Computed values

With r2SCAN meta-GGA, we obtain for xenotime-type O<sub>4</sub>PSc a cell volume per atom of 10.5 A^3/atom. Experiment gives it a volume of 10.43 Å³/atom (diffraction). Calculations on trigonal AsGaGe<sub>2</sub>Si<sub>2</sub> (P3m1) (temperature: 300) with r2SCAN meta-GGA yield a lattice thermal conductivity κ<sub>L</sub> in the c direction at 300 K from the phonon BTE with the r2SCAN functional of 42.82 W m⁻¹ K⁻¹. With r2SCAN meta-GGA, we obtain for monoclinic copper aluminum tin sulfide (Cu<sub>13</sub>Al<sub>2</sub>SnS<sub>16</sub>) (Cm) a heat of formation of -0.40 eV per atom. Calculations on rhombohedral calcium scandium carbide (CaScC) (R3m) (spin-orbit: if heavy) with phonons alone in r²SCAN, at 300 K yield a resistivity due to phonon scattering at 300 K, calculated with the r2SCAN functional and any correction for spin-orbit interaction of 26.30 μΩ cm and an electronic mean free path ℓ at T = 300 K from r²SCAN, with any spin–orbit coupling correction included of 11.8 nm. Calculations on monoclinic Cd<sub>2</sub>Cs<sub>2</sub>HgSTe<sub>3</sub> (C2) with r2SCAN meta-GGA yield a magnetic moment of 0.00 μB/atom. With r2SCAN meta-GGA, we obtain for a (100)-oriented surface of monoclinic yttrium hafnium oxide (Y<sub>2</sub>HfO<sub>5</sub>) (C2/c) (remark: perhaps lowered by a distortion) a specific surface energy of 1.36 J/m². With DD-RSH-CAM with spin-orbit coupling, we obtain for monoclinic S<sub>6</sub>Sb<sub>4</sub>Se (P2) a calculated energy gap of 1.36 eV. Calculations on wurtzite HgS (P63mc) with r²SCAN+rVV10 yield a modulus of rigidity of 13 GPa and a Young modulus of 37 GPa.